{"compound": "orthorhombic InGa3PSb2As", "space_group": "Pmm2, No. 25", "system": "uniaxial strain ∥ [001]: -1%", "method": "HSE06", "remark": "without LO-TO splitting", "highest zone-center phonon frequency [cm⁻¹]": 318}
{"compound": "CaCuP", "space_group": "P63/mmc", "method": "r2SCAN", "remark": "without LO-TO splitting", "highest zone-center phonon frequency [cm⁻¹]": 301}
{"compound": "orthorhombic Ba4SeTe3", "space_group": "Pmmm, No. 47", "system": "biaxial ε∥ = -2.4%, (001) plane", "method": "r²SCAN+D4", "remark": "without LO-TO splitting", "highest zone-center phonon frequency [cm⁻¹]": 130}
{"compound": "rhombohedral Li2OsCl6", "space_group": "R-3, No. 148", "method": "r²SCAN+D3(BJ)", "remark": "doubtful: the run may have ended in a false, metastable or unconverged electronic or spin state; without LO-TO splitting", "highest zone-center phonon frequency [cm⁻¹]": 366}
{"compound": "orthorhombic RbBa2TaO5", "space_group": "Immm, No. 71", "system": "+1.6% biaxial strain parallel to (010), zero out-of-plane strain", "method": "PBEsol", "remark": "without LO-TO splitting", "highest zone-center phonon frequency [cm⁻¹]": 654}
{"compound": "monoclinic dinickel boride", "space_group": "C2/m, No. 12", "method": "PBEsol", "remark": "without LO-TO splitting", "highest zone-center phonon frequency [cm⁻¹]": 694}
{"compound": "cubic AgSnSb", "space_group": "F-43m, No. 216", "system": "uniaxial strain ∥ [001]: +1.5%", "method": "LDA", "remark": "without LO-TO splitting", "highest zone-center phonon frequency [cm⁻¹]": 117}
{"compound": "tetragonal Li2MgZnAs2", "space_group": "P-4m2, No. 115", "method": "HSE06", "remark": "without LO-TO splitting", "highest zone-center phonon frequency [cm⁻¹]": 408}
{"compound": "rhombohedral In4Ga3P3As4", "space_group": "R3m, No. 160", "system": "uniaxial strain ∥ [0001]: +1.5%", "method": "PBEsol", "remark": "without LO-TO splitting", "highest zone-center phonon frequency [cm⁻¹]": 346}
{"compound": "D019 MoRh3", "space_group": "P63/mmc", "method": "HSE06", "remark": "without LO-TO splitting", "highest zone-center phonon frequency [cm⁻¹]": 238}
{"compound": "tetragonal Ir2CuZn", "space_group": "P4mm, No. 99", "system": "[100] axis strained by +1.5%, remaining dimensions unchanged", "method": "MACE-MPA-0 (machine-learned potential)", "remark": "without LO-TO splitting", "highest zone-center phonon frequency [cm⁻¹]": 189}
{"compound": "tetragonal Y2RhSi2", "space_group": "P4/mbm, No. 127", "method": "PET-OMAD-S (machine-learned potential)", "remark": "without LO-TO splitting", "highest zone-center phonon frequency [cm⁻¹]": 387}
{"compound": "cubic SnCoGe", "space_group": "F-43m, No. 216", "method": "PET-OMat-S (machine-learned potential)", "remark": "without LO-TO splitting", "highest zone-center phonon frequency [cm⁻¹]": 196}
{"compound": "CrSi2-type tantalum digermanide", "method": "MACE-MPA-0 (machine-learned potential)", "remark": "without LO-TO splitting", "highest zone-center phonon frequency [cm⁻¹]": 238}
{"compound": "trigonal silver aluminum sulfide", "space_group": "P3m1, No. 156", "system": "biaxial ε∥ = -1.5%, (0001) plane", "method": "r2SCAN", "remark": "without LO-TO splitting", "highest zone-center phonon frequency [cm⁻¹]": 459}
{"compound": "Mg2GeO4", "space_group": "Fd-3m", "method": "vdW-DF2", "remark": "without LO-TO splitting", "highest zone-center phonon frequency [cm⁻¹]": 680, "measured": "highest zone-centre phonon = 777 cm⁻¹ (powder, Raman)"}